When zinc hexafluorostannate [Fm-3m] is calculated with LAK, the conduction-band effective mass is 0.46 m0. We ran PET-OMat-S (machine-learned potential) on dimolybdenum carbide [P-31m] and found that its volume per atom is 12.5 Å³ per atom. We ran HSE06 on MgCd₂S₂Te [P3m1] (biaxially strained by +3% in the (0001) plane) and found that its cell length a is 4.393 angstrom, its c-axis length is 10.31 angstrom, its ρ_calc is 4.246 g cm⁻³, its mean nearest-neighbor separation is 2.601 angstrom, its shortest center-to-vertex distance in the Te coordination polyhedron is 2.776 angstrom and its longest Te–X distance (X = first-shell neighbor) is 2.800 angstrom. We ran r²SCAN+D3(BJ) on 3R-molybdenum diselenide (biaxially strained by +2.4% in the (0001) plane) and found that its strain energy per atom is 15.34 meV per atom and its average in-plane stress (tensile positive) is 4.985 GPa. When Sr₂PtO₄ [Cmmm] is calculated with evGW0@r²SCAN, the computed E_gap is 3.17 eV. When cobalt phosphoselenide [P2₁3] is calculated with PBEsol, the E_f is -0.55 eV atom⁻¹. When Lu2BiAsO8 [C2] (-1.2% biaxial strain in the (001) plane) is calculated with PBEsol, the lowest q = 0 optical phonon frequency ν_opt (minus sign if imaginary) is 81.95 cm-1, the ⟨ε∞⟩ is 5.300 and the polarization-averaged long-wavelength refractive index is 2.302. When GaBP₂ [P-4m2] (biaxially strained by +2.4% in the (110) plane) is calculated with PBEsol (remark: without LO-TO splitting), the highest optical phonon frequency at Γ is 657 cm-1. We ran HSE06 on K₄GaI₅ [I4] and found that its computed E_gap is 3.87 eV. We ran r2SCAN on CsKZrF₆ [P312] (-4.5% biaxial (10-10) strain at constant perpendicular cell length) (remark: without LO-TO splitting) and found that its highest optical phonon frequency at Γ is 580 cm-1. We ran r2SCAN on TiNbPd4 [Cmmm] and found that its DOS near EF (about ±0.4 eV) is 0.470 states/eV per atom and its highest zone-center phonon frequency of the computed cell is 235.5 cm-1. When bismuth oxyselenide [I4/mmm] is calculated with HSE06 (remark: doubtful: it includes the strain energy of another functional's geometry), the E_f is -0.94 eV atom⁻¹. In experiments on it, the formation enthalpy is -438 kJ/mol (give or take 0.035, at 298 K, from decomposition pressures).